Simulation summary

hexaiodobenzene (C6I6) (-1.5% isotropic strain within the (001) plane) was studied in HSE06+D3, where its a equals 8.790 Å, its b equals 4.431 Å, its c equals 18.06 Å, its crystal density equals 4.369 g cm⁻³, its mean nearest-neighbour distance equals 1.745 Å and its shortest I–neighbor distance in the first coordination shell equals 2.087 Å. Experimentally, C6I6 (P21/c) has a = 8.87, b = 4.29 Å (on the paper's own axes). Within r²SCAN, RbAgPtF6 [P312] is found to have an a of 6.025 Å, a crystal density of 4.842 g cm⁻³ and a mean nearest-neighbour distance of 2.104 Å. Within r²SCAN, LaIrSi [P213] (at 2 GPa) is found to have an a of 6.378 Å, a crystal density of 9.197 g cm⁻³, a mean nearest-neighbour distance of 2.588 Å, a shortest Ir–neighbor distance in the first coordination shell of 2.326 Å, a distance from iridium to the furthest atom in its first coordination sphere of 2.326 Å and a volume strain εV of -1.620 %. In the lab, LaIrSi (cubic LaIrSi type, P213) at ambient pressure shows a = 6.377 Å (X-ray powder diffraction). Within r²SCAN, HfTaW2C4 [C2/m] (+0.8% isotropic strain within the (001) plane) is found to have an a of 10.48 Å, a b of 3.163 Å, a c of 5.466 Å, a crystal density of 14.39 g cm⁻³, a mean nearest-neighbour distance of 2.188 Å and a shortest W–neighbor distance in the first coordination shell of 2.149 Å. IrIn6O12 [R-3] (-0.5% [0001] uniaxial strain) was studied in r²SCAN, where its a equals 9.526 Å, its c equals 8.930 Å, its crystal density equals 7.617 g cm⁻³, its mean nearest-neighbour distance equals 2.031 Å, its shortest In–neighbor distance in the first coordination shell equals 2.081 Å and its distance from indium to the furthest atom in its first coordination sphere equals 2.275 Å. SrLaF5 [P4/mmm] was studied in PBEsol, where its a equals 4.028 Å, its c equals 6.091 Å, its crystal density equals 5.403 g cm⁻³ and its mean nearest-neighbour distance equals 2.473 Å. Within HSE06, stannite Cu2HgSiTe4 [I-42m] (at 4 GPa) is found to have an a of 6.022 Å, a c of 11.64 Å, a crystal density of 6.814 g cm⁻³, a mean nearest-neighbour distance of 2.541 Å, a shortest Te–neighbor distance in the first coordination shell of 2.498 Å and a distance from tellurium to the furthest atom in its first coordination sphere of 2.785 Å. Experiment gives Cu2HgSiTe4 (stannite, I-42m) at ambient pressure a density of 6.551 g/cm³ (300 K, X-ray). Experiment gives Cu2HgSiTe4 (tetragonal, I-42m) at ambient pressure a = 6.092, c = 11.831 Å. NaOsBr6 [R-3m] (at 1 GPa) was studied in HSE06, where its a equals 7.011 Å, its c equals 19.12 Å, its crystal density equals 4.239 g cm⁻³, its mean nearest-neighbour distance equals 2.632 Å and its mean bond length between the Na site and its 12 nearest neighbours equals 3.925 Å. TiSnPtSe6 [P312] was studied in r2SCAN+rVV10, where its a equals 6.402 Å, its c equals 6.156 Å, its crystal density equals 6.349 g cm⁻³, its mean nearest-neighbour distance equals 2.553 Å, its shortest Ti–neighbor distance in the first coordination shell equals 2.588 Å and its distance from titanium to the furthest atom in its first coordination sphere equals 2.588 Å. Within r²SCAN, Ba3Au2Zn2P4 [P-3m1] (-3% biaxial strain in the (0001) plane) is found to have an a of 4.190 Å, a c of 17.00 Å, a crystal density of 6.817 g cm⁻³, a mean nearest-neighbour distance of 2.680 Å, a shortest Ba–neighbor distance in the first coordination shell of 3.216 Å and a distance from barium to the furthest atom in its first coordination sphere of 3.675 Å. Y6As2SbBi3 [C2/m] was studied in r²SCAN, where its a equals 18.93 Å, its b equals 4.327 Å, its c equals 8.708 Å, its crystal density equals 6.860 g cm⁻³, its mean nearest-neighbour distance equals 2.999 Å and its cell angle beta (conventional cell) equals 103.6 degrees. Within PBEsol, chalcopyrite MgSiN2 (+2.4% isotropic strain within the (001) plane) is found to have an a of 4.719 Å, a c of 7.677 Å, a crystal density of 3.123 g cm⁻³, a mean nearest-neighbour distance of 1.849 Å, a shortest Si–neighbor distance in the first coordination shell of 1.758 Å and a distance from silicon to the furthest atom in its first coordination sphere of 1.758 Å. In the lab, unstrained MgSiN2 (Pna21) shows a density of 3140 kg/m³, or 3.14 g/cm³ (ceramic, 300 K). CsCl-type PdIn (-3% isotropic strain within the (111) plane) was studied in r²SCAN, where its a equals 3.247 Å, its crystal density equals 10.76 g cm⁻³, its mean nearest-neighbour distance equals 2.770 Å, its shortest In–neighbor distance in the first coordination shell equals 2.770 Å, its distance from indium to the furthest atom in its first coordination sphere equals 2.936 Å and its out-of-plane strain ε⊥ for the (111) orientation equals 3.615 %. As measured, unstrained PdIn (CsCl type, Pm-3m) has a = 3.22 Å. HfTiMo2Si4 [Pmm2] (under an applied pressure of 4.5 GPa) was studied in r²SCAN, where its a equals 3.150 Å, its b equals 7.877 Å, its c equals 4.822 Å, its crystal density equals 7.364 g cm⁻³, its mean nearest-neighbour distance equals 2.571 Å and its shortest Hf–neighbor distance in the first coordination shell equals 2.674 Å. Within r2SCAN+D3(BJ), C14H14N4O6 [P-1] (under an applied pressure of 6 GPa) is found to have an a of 3.265 Å, a b of 7.157 Å, a c of 12.07 Å, a crystal density of 2.004 g cm⁻³, a mean nearest-neighbour distance of 1.129 Å and a shortest H–neighbor distance in the first coordination shell of 1.016 Å. When C14H14N4O6 (P-1) is measured, a = 3.671, b = 7.603, c = 12.478 Å (single crystal, 100 K, single-crystal X-ray diffraction, on the paper's own axes). Within r²SCAN, TaVNi6 [Pmm2] is found to have an a of 4.139 Å, a b of 5.013 Å, a c of 4.427 Å, a crystal density of 10.56 g cm⁻³, a mean nearest-neighbour distance of 2.460 Å and a shortest Ni–neighbor distance in the first coordination shell of 2.423 Å.